Computed values

MACE-MPA-0+D3(BJ) (machine-learned potential) run on GeSbSe (space group C2/m) finished: volume per atom = 26.7 Å3/atom
MACE-MPA-0 (machine-learned potential) run on K2O4U (space group I4/mmm) finished: volume per atom = 18.4 Å3/atom [experiment: volume 17.62 Å³/atom (diffraction)]
PET-OMat-S (machine-learned potential) run on Fe3Al4 (space group C2/m) finished: volume per atom = 13.5 Å3/atom
AM05 run on CsRb2TaS2Se2 (space group Fmm2) finished: volume per atom = 36.6 Å3/atom
r2SCAN+D3(BJ)-ATM run on V3Mo (space group Cmcm) finished: volume per atom = 13.7 Å3/atom
PBEsol run on InAlBi2 (space group I-42d) finished: volume per atom = 34.8 Å3/atom
PBEsol run on MgPb6S7 (space group C2/m) finished: volume per atom = 24.7 Å3/atom
PET-OMat-S (machine-learned potential) run on Al2Bi4Ga4PSb (space group P1) finished: volume per atom = 30.6 Å3/atom
PBEsol run on Zr4NO (space group I41md) finished: volume per atom = 15.6 Å3/atom
r2SCAN run on Ge4MoRu (space group P21/m) finished: volume per atom = 15.5 Å3/atom
PBEsol run on AuAl (space group P4/nmm) finished: volume per atom = 16.5 Å3/atom
r2SCAN run on Bi2GaHf6 (space group P-62m) finished: volume per atom = 21.9 Å3/atom
LDA run on HgMgSe4Zn2 (space group I-4) finished: volume per atom = 24.2 Å3/atom
PBEsol run on AlNbTiW (space group P4mm) finished: volume per atom = 16.1 Å3/atom
PET-MAD-S 1.6 (machine-learned potential) run on Rh4ScZnZr2 (space group R-3m) finished: volume per atom = 16.3 Å3/atom
r2SCAN run on BaO5SrY2 (space group Cm) finished: volume per atom = 16.8 Å3/atom
r2SCAN run on Al2Ga3P4Sb (space group Cm) finished: volume per atom = 21.9 Å3/atom
PBEsol run on Li3Sb (space group Immm) finished: volume per atom = 17.1 Å3/atom [experiment: Li3Sb (Fm-3m): volume 17.64 Å³/atom (diffraction)]
r2SCAN+rVV10 run on InNb8 (space group I4/mmm) finished: volume per atom = 18.3 Å3/atom
r2SCAN+D3(BJ) run on Br2ISc (space group C2/m) finished: volume per atom = 33.3 Å3/atom
MACE-MPA-0 (machine-learned potential) run on CoMn8 (space group I4/mmm) (remark: not the ground state) finished: volume per atom = 11.1 Å3/atom
MACE-MPA-0+D3(BJ) (machine-learned potential) run on CaGa2P4Sr2 (space group P1) finished: volume per atom = 23.4 Å3/atom
SevenNet-l3i5 (machine-learned potential) run on Ba4Br2GeTe (space group P2/m) finished: volume per atom = 41.3 Å3/atom
r2SCAN run on Ag5Na7O16Sb4 (space group P2) finished: volume per atom = 13.1 Å3/atom